Computed values

According to r2SCAN's bands fitted to HSE06's (with spin-orbit coupling), MgSbO3 (space group R3) has a band-gap energy of the bands employed, from HSE06 with spin-orbit coupling (SOC) of 3.02 eV. At the Boltzmann equation in the hybrid HSE06 level, calcium tin oxide (Ca2Sn3O8) (space group C2/m) (temperature: 300) shows a direction-averaged lattice thermal conductivity κ_lat at 300 K from the HSE06 phonon BTE of 10.24 W m⁻¹ K⁻¹, a smallest eigenvalue of κ_lat (HSE06, phonon BTE, T = 300 K) of 6.93 W m⁻¹ K⁻¹, a κL,max/κL,min at 300 K (HSE06, BTE) of 1.82, a mean relative phonon linewidth at 300 K (BTE, HSE06) of 1.33 % and a fractional contribution of the wave-like channel to κph at T = 300 K (BTE, HSE06 force constants) of 2.73 %. At the AMSET without the carriers' screening of phonons (r2SCAN's bands fitted to HSE06's, with spin-orbit coupling) level, zircon-type LuVO4 (space group I41/amd) shows a ratio of POP to total scattering rate for electrons in the pristine crystal at T = 900 K of 100 %, an AMSET peak σS² along the most favourable axis divided by σS² along the least favourable axis at equal n-type doping and 900 K of 1.3, an AMSET-calculated best-axis power factor (PF) at 900 K, maximized over electron concentration of 2.8 μW/(cm K²), an electrical conductivity at an electron concentration of 10¹⁹ cm⁻³ and 900 K (AMSET) of 3 S/cm and an AMSET carrier mobility at an n-type doping level of 10¹⁹ cm⁻³ and T = 900 K of 2 cm²/(V s). At the DFT-HSE06 level, cubic ZnS shows an a-axis lattice thermal conductivity at 300 K (BTE, HSE06) of 35.47 W m⁻¹ K⁻¹, a bb component of the lattice thermal conductivity tensor at 300 K (BTE with HSE06 force constants) of 35.47 W m⁻¹ K⁻¹, a κL along c at 300 K (HSE06, phonon BTE) of 35.47 W m⁻¹ K⁻¹, a mean free path above which phonons carry half of the heat at 300 K (Boltzmann transport, HSE06) of 303.3 nm, an average isotopically pure lattice thermal conductivity at 300 K (BTE, HSE06) of 39.53 W m⁻¹ K⁻¹ and a HSE06-BTE ratio of four-phonon to total scattering for heat-conducting modes at T = 300 K of 17.4 %. In experiments on it, the thermal conductivity is 18.6 W/(m K) (polycrystal, 99.99% dense, 300 K, steady-state longitudinal heat flow) and the thermal conductivity is 0.27 W/(cm K) (cubic, 300 K). According to DFT-PBEsol, Ag2Au3Zn3 (space group P4mm) has a shear elastic modulus of 23 GPa and an E of 66 GPa. At the DFT-r2SCAN level, NiRu3Al4 intermetallic (space group Im-3m) shows a density of 7.56 g/cm³, a formation energy with respect to competing phases of 13 meV per atom, a cohesive energy per atom of 5.49 eV/atom and an electronic density of states at the Fermi level N(EF) of 0.44 per eV per atom. According to DFT-r2SCAN, antiperovskite InLa3O has an average volume per atom of 26.3 A^3/atom. At the isotropic Eliashberg theory in r2SCAN level, La4Ir2I3 (space group P-3m1) shows a Tc obtained from the isotropic Eliashberg equations with the r²SCAN functional of 1.0 K. According to DFT-r2SCAN, Ca2ZnGa7 intermetallic (space group P-4m2) has a ΔHf of -0.43 eV/atom. At the Boltzmann equation in the hybrid HSE06 level, calcium hafnium oxide (Ca2HfO4) (space group Pbam) shows a fractional contribution of the wave-like channel to κph at T = 300 K (BTE, HSE06 force constants) of 4.60 %, a κL,max/κL,min at 300 K (HSE06, BTE) of 2.40, a smallest eigenvalue of κ_lat (HSE06, phonon BTE, T = 300 K) of 5.82 W m⁻¹ K⁻¹, a mean relative phonon linewidth at 300 K (HSE06) of 2.0 % and a directionally averaged HSE06 κL at 300 K of 8.67 W m⁻¹ K⁻¹. According to DFT-r2SCAN, hafnium nitride (Hf3N4) (space group Fd-3m) has an average volume per atom of 13.2 A^3/atom. In experiments on Hf3N4 (I-43d), the volume is 10.75 Å³/atom (diffraction). According to PBEsol, for the best-conducting or the mean polarisation, La10Sn4O3 (space group I4/mmm) (wavelength: 555, thickness: 200) (remark: above a zero of ε1 at 1.30 eV that is too damped to count) has a lowest plasmon energy for the electric field along the most conductive direction or averaged over directions of 12.44 eV. At the DFT-r2SCAN level, TiNbB2 (space group Amm2) shows an average volume per atom of 11.0 A^3/atom. According to DFT-r2SCAN, La3Ir2Zn3 intermetallic (space group Cmcm) has a bulk modulus K of 76 GPa. At the r2SCAN+rVV10 level, La10C4I15 (space group P-1) shows a bulk modulus K of 25 GPa. At the r2SCANh level, BiGaO3 (space group R3c) shows an εs of 35.5. According to DFT-r2SCAN, Ti3Ir2In3 intermetallic (space group P-62m) has a density of 10.25 g/cm³, a formation energy with respect to competing phases of -27 meV per atom, a cohesive energy per atom of 5.05 eV/atom and an electronic density of states at the Fermi level N(EF) of 0.28 per eV per atom. At the r2SCAN+rVV10 level, SnSi3Te4 (space group R3m) shows a magnetic moment per atom of 0.00 Bohr magnetons per atom. According to DFT-r2SCAN, Ag2CaGeS4 (space group P-42m) (temperature: 600, carriers: electrons, doping: 19) has an AMSET peak σS² along the most favourable axis divided by σS² along the least favourable axis at equal n-type doping and 600 K of 1.0, a ZT at optimal n-type doping (T = 600 K, assumed κL) of 0.31, an electron deformation potential of 3.0 eV, an electronic dielectric constant supplied to AMSET of 5.7, a DC dielectric constant specified in the AMSET settings of 8.5 and an effective polar optical phonon energy ħω_po of 35 meV. At the r2SCANh level, cesium tin arsenide (Cs2SnAs2) (space group Ibam) shows a calculated minimum vertical gap between the valence and conduction bands of 2.04 eV, a calculated Eg (with SOC) of 1.76 eV, a density of 4.40 g/cm³ and a formation energy with respect to competing phases of -61 meV per atom. According to an independent-particle absorption spectrum (r2SCAN, shifted to HSE06's gap), CuHgInTe3 (space group Cm) has a calculated absorption onset relative to the band gap of 0.08 eV, a Δn(589 nm) of 0.481 and a refractive index n (λ = 589 nm) of 3.73. According to Boltzmann equation in r2SCAN, Cu2MgSiTe4 (space group I-42m) has a proportion of κL due to wave-like phonon tunnelling at 300 K (Boltzmann equation, r2SCAN) of 1.10 %, a ratio of κL in the most conductive direction to that in the least conductive at 300 K (Boltzmann transport, r²SCAN) of 1.26, a r2SCAN BTE phonon thermal conductivity κph in the direction of poorest heat conduction at 300 K of 5.26 W m⁻¹ K⁻¹, a mean phonon Γ/ω at 300 K (r2SCAN BTE) of 1.22 % and a directionally averaged lattice thermal conductivity κL at 300 K from the r2SCAN phonon BTE of 6.16 W m⁻¹ K⁻¹. According to rev-vdW-DF2, Pm2SCl2 (space group R-3m) (remark: 4f moments left out) has a magnetic moment per atom of 0.00 Bohr magnetons per atom. According to r2SCAN+rVV10, a (11-20)-oriented surface of SbAsTeSe2 (space group R3m) has a surface energy γ of 0.48 J/m2.